Task: estimate the optB88-vdW result for orthorhombic Rb$_{2}$Pt$_{3}$S$_{4}$ [Fmmm, no. 69].
Answer: computed band gap 1.21 eV

Task: estimate the PBEsol+DMFT result for tetragonal TaFe$_{2}$Ni$_{2}$Zn [P$\bar{4}$m2, no. 115] (2 + 2 superlattice).
Answer: computed band gap 0.00 eV

Task: estimate the DD-RSH-CAM result for tetragonal Mg$_{4}$S$_{2}$SeTe [P$\bar{4}$m2, no. 115].
Answer: computed band gap 3.03 eV

Q: What does evGW@r2SCAN give for ordered ZnTe0.25S0.25Se0.5 [#17] ((2,2) superlattice) (remark: doubtful: differences from other cells or methods may come from unequal k-meshes, smearings or other settings)?
A: The computed band gap is 2.53 eV.

Task: estimate the HSE06 result for HfNi4Hg [F-43m].
Answer: computed band gap 0.00 eV

Task: estimate the HSE06 result for MgCdSe2 [I-42d].
Answer: computed band gap 2.53 eV

Task: estimate the HSE06 result for BaSrAu2Si2 [P-6m2] (2 + 2 superlattice).
Answer: computed band gap 0.00 eV

Task: estimate the PBEsol+D3(BJ) result for chalcopyrite AgAlS$_{2}$ [I$\bar{4}$2d, no. 122].
Answer: computed band gap 1.82 eV
Experiment gives it a band gap of 3.13 eV (chalcopyrite).

Q: What does HSE12s give for monoclinic CaCu$_{2}$Sn$_{2}$ [C2/m, no. 12]?
A: The computed band gap is 0.00 eV.

Q: What does PBEsol give for monoclinic K$_{2}$AlInSb$_{2}$ [Cm, no. 8] (1 + 1 superlattice)?
A: The computed band gap is 0.34 eV.

Q: What does SCAN+rVV10 give for TiCuAu [P6/mmm] (1 + 1 superlattice)?
A: The computed band gap is 0.00 eV.

Task: estimate the HSE06 result for tetragonal HfBi$_{2}$ [P4/nmm, no. 129].
Answer: computed band gap 0.00 eV

Q: What does HSE06 give for orthorhombic Ag$_{2}$Sb$_{2}$TeSe [Pmc2$_{1}$, no. 26] (1 + 1 superlattice) (remark: doubtful)?
A: The computed band gap is 0.43 eV.

Q: What does HSE06 give for monoclinic Ag$_{2}$AsPSe$_{2}$ [P2$_{1}$/m, no. 11] (1 + 1 superlattice)?
A: The computed band gap is 0.00 eV.

Task: estimate the revM11 result for Mg2Zn2SSe3 [Cm].
Answer: computed band gap 7.59 eV

Q: What does rVV10 give for trigonal HfTiS$_{4}$ [P$\bar{3}$m1, no. 164] (1 + 1 superlattice)?
A: The computed band gap is 0.28 eV.

Task: estimate the PBEsol result for tetragonal Ta$_{2}$V [P4/mmm, no. 123].
Answer: computed band gap 0.00 eV

Q: What does HSE06 give for Ta5V5Ru2 [Pmma] (2 + 2 superlattice)?
A: The computed band gap is 0.00 eV.

Q: What does N12 give for tetragonal TaNb$_{3}$Co$_{4}$ [I4mm, no. 107]?
A: The computed band gap is 0.00 eV.

Q: What does PBE0 give for orthorhombic Al$_{2}$SeS [Cmmm, no. 65] (1 + 1 superlattice)?
A: The computed band gap is 1.70 eV.

Task: estimate the MN12-SX result for rhombohedral Pb$_{2}$CdHgS$_{3}$Se [R3m, no. 160] (1 + 1 superlattice).
Answer: computed band gap 1.16 eV

Task: estimate the HSE06 result for AgInS2 [R-3m] (remark: doubtful).
Answer: computed band gap 1.03 eV
When AgInS2 (chalcopyrite, I-42d) is measured, the band gap is 1.87 eV (direct).

Q: What does LDA give for tetragonal Mn$_{2}$Co$_{4}$SiGe [P4/mmm, no. 123] (1 + 1 superlattice)?
A: The computed band gap is 0.00 eV.

Q: What does HSE12s give for tetragonal YNi$_{2}$SiGe [P4/nmm, no. 129] (1 + 1 superlattice)?
A: The computed band gap is 0.00 eV.

Q: What does HSE03 give for a two-dimensional crystal of NbS$_{2}$H (two layers, turned 180°, S over Nb)?
A: The computed band gap is 2.54 eV.

Q: What does HSE06 give for MnCoN2 [P-4m2] (1 + 1 superlattice)?
A: The computed band gap is 0.00 eV.

Task: estimate the WC result for Li2Cd2Ag [P4/m] (1 + 1 superlattice).
Answer: computed band gap 0.00 eV

Q: What does PBEsol give for Mg2LaSmCu4 [P-3m1] (2 + 2 superlattice)?
A: The computed band gap is 0.00 eV.

Task: estimate the HSE06 result for ZrHfCrSe [Pmma] (2 + 2 superlattice).
Answer: computed band gap 0.00 eV

Q: What does HSE06 give for ThSi2-type YSi2 [I41/amd]?
A: The computed band gap is 0.00 eV.
In the lab, YSi2 (phase not stated) shows a band gap of 0 eV (metallic, no gap).

Q: What does PBEsol+SOC give for tetragonal UOTe [P4/nmm, no. 129] (remark: doubtful)?
A: The computed band gap is 0.00 eV.
When it is measured, the band gap is 0 eV (a metal, no gap).

Task: estimate the HSEsol result for orthorhombic BaAg$_{2}$ZnGe [Imm2, no. 44].
Answer: computed band gap 0.00 eV